DFT results

| crystal | space group | system | experiment | method | remark | result |
|---|---|---|---|---|---|---|
| rutile O2Sn | P42/mnm, tetragonal | uniaxial [100] strain of +2% | unstrained O2Sn (P42/mnm): volume 11.91 Å³/atom (diffraction) | MACE-MPA-0 (machine-learned potential) | - | volume 12.6 Å³/atom |
| B20 CoGe | - | - | - | SevenNet-0 (machine-learned potential) | - | bulk modulus 163 GPa |
| cesium cadmium chloride (Cs3CdCl5) | I4/mcm, tetragonal | - | - | SevenNet-l3i5+D3(BJ) (machine-learned potential) | - | formation energy -1.85 eV/atom |
| molybdenum zirconium nitride (Mo3Zr2N5) | R-3m, rhombohedral | at the lattice parameters of Ti3Zr2N5 | - | LDA | - | mean distance to the nearest neighbour 2.142 Å; mean distance from the Mo site to its 6 nearest neighbours 2.146 Å |
| bismuth sulfide (Bi2S3) | - | two-dimensional crystal, uniaxial strain of +6% parallel to the shortest primitive vector, no Poisson relaxation | - | LDA | - | energy relative to the unstrained cell 22.73 meV/atom; uniaxial stress, positive in tension 4.284 N/m |
| strontium cerium oxide (SrCeO3) | P3m1, trigonal | - | - | MACE-MPA-0 (machine-learned potential) | without LO-TO splitting | highest zone-center phonon frequency 492 cm-1 |
| Mo4S3Se5 | Pm, monoclinic | uniaxial [100] strain of -1% | - | PBE+D3(BJ) | - | hole mass (harmonic mean over directions) 0.898 m_e; energy relative to the unstrained cell 1.199 meV/atom; uniaxial stress, positive in tension -1.930 GPa |
| CGeSnTa | Pmm2, orthorhombic | under an applied pressure of 5 GPa | - | GGA-PBE | - | volume 19.0 Å³/atom |